GGA-PBEsol gives Ge3SnSi2N8 (No. 6) a mean atomic volume of 12.5 Å³/atom.
PBE+D3(BJ) predicts that Sb2SeTe2 (No. 160) has an a of 4.195 Å, a c lattice constant of 29.06 Å, a crystal density of 6.497 g/cm3, an average nearest-neighbour interatomic distance of 2.953 Å and an average spacing between adjacent layers of 9.688 Å.
GGA-PBEsol gives Pb on the Sb site in marcasite-type RuSb2 (1 in every 16 substituted) a ΔE_sub of 1.17 eV.
GGA-PBEsol gives the (010) surface of Mo3Al (Immm) (4.4 Å film) a N(E) within ~0.2 eV of EF of 1.111 states/eV per atom.
GGA-PBEsol predicts that Cs on the Ba site in double perovskite Ba2CaOsO6 (1 in every 8 substituted) (remark: not the ground state; doubtful) has a N(E) within ~0.4 eV of EF of 0.455 states/eV per atom and a DOS spin polarization near EF of 40.11 %.
PBE0@PBE gives neutral antisite Al on the Ga sublattice in aluminum gallium oxide AlGaO3 (No. 161) (40 atoms per supercell) a theoretical widest gap in the density of states around EF of 6.700 eV and a theoretical energy gap between occupied and unoccupied states of 6.700 eV. In experiments on AlGaO3 (alloy, R-3c), the band gap is 6.45 eV (film, XPS energy-loss onset).
mBJ predicts that a neutral As-on-P antisite in Al4PAsSb2 (R3m) (32-atom cell) has a theoretical widest gap in the density of states around EF of 1.089 eV and a theoretical energy gap between occupied and unoccupied states of 1.089 eV.
GGA-PBE gives Zr2HfPbSi2O12 (No. 5) a formation energy from the elements of -2.58 eV atom⁻¹.
GGA-PBEsol predicts that the Ta-Sn-Pb compound Ta6SnPb (No. 200) has a formation energy from the elements of 0.08 eV atom⁻¹.
RPBE predicts that a neutral vacancy on the K sublattice (next to 2 Cl and 4 I) in ordered KI0.75Cl0.25 (No. 221) (32-atom supercell, elemental reference states) (remark: doubtful: it includes the strain energy of another functional's geometry) has a formation energy E_f of 4.56 eV.
r2SCAN+D3(BJ) predicts that Sb on the Se site (next to 3 Ti) in TiMoS2Se2 (No. 156) (1 in every 8 substituted) has a ΔE_sub of 1.79 eV.
GGA-PBEsol predicts that Ag2Sb2TeSe3 (I4/mmm) (remark: doubtful: the cell and its end members may not have kept one structure) has a formation energy referenced to the P4/mmm phases of AgSbTe2 and AgSbSe2 of -2.538 meV/atom.
GGA-PBE predicts that a neutral F interstitial in SiGe (Pmma) (under +3% of biaxial strain in the (010) plane ({110} on the underlying cubic axes), 32-atom cell, Si-rich) (remark: doubtful: it includes the strain energy of another functional's geometry) has a formation energy E_f of -1.79 eV.
GGA-PBEsol gives the (110) surface of Mg4ZnO5 (I4/m) (4.7 Å film) an average nearest-neighbour interatomic distance of 1.999 Å, a film thickness t from the outermost nuclear positions of 3.827 Å and a minimum atomic pair distance r_min of 1.951 Å.
GGA-PBEsol predicts that a neutral vacancy on the Cd sublattice (site 1 of 4) in cadmium manganese sulfide Cd4MnS5 (No. 8) (30 atoms per supercell) has a net spin magnetic moment per cell of 13 μ_B and a largest local magnetic moment (spin contribution) of 3.842 μ_B.
GGA-PBE predicts that a (010)-cut slab of Fe-Co compound Fe3Co (approximately 8 Å thick, {110} in cubic notation, with copper replacing the outermost cobalt) has a workfunction of 4.73 eV.
GGA-PBE predicts that ordered In0.5Ga1.5O3 (No. 8) has a mean atomic volume of 11.9 Å³/atom.
GGA-PBE gives the magnesium silver copper antimonide Mg2AgCuSb2 (No. 160) a N(E) within ~0.4 eV of EF of 0.168 states/eV per atom.
PBE+D3(BJ) predicts that Sb substituting for S (site 3 of 3) in W2S3Se (P-6m2) (1 in 18) has an a of 3.194 Å, a c lattice constant of 24.80 Å, a mean dopant-site bond length (CN = 3) of 2.762 Å and a volume change per atom of 1.457 %.
LDA predicts that a neutral vacancy on the Cu sublattice in CuGeAs (No. 216) (24-atom supercell, elemental reference states) has a formation energy E_f of 0.35 eV.
PBE+U predicts that Al on the Zn site in LN-type ZnTiO3 (Al doping level: 25%) has a net spin magnetic moment per cell of 1 μ_B and a largest local magnetic moment (spin contribution) of 0.629 μ_B.
HSE06@PBE predicts that a (11-20)-oriented surface of wurtzite BN (slab thickness = 5.1 Å) has an ionization energy of 7.47 eV.
SevenNet-0+D3(BJ) (machine-learned potential) predicts that a (010)-oriented surface of hafnium tin oxide HfSnO4 (No. 11) (slab thickness = 7.0 Å) has a specific surface energy of 1.39 J/m².
GGA-PBEsol predicts that the sodium silver chloride Na2Ag3Cl5 (No. 12) (remark: without LO-TO splitting) has an ω_max(Γ) of 198 cm⁻¹.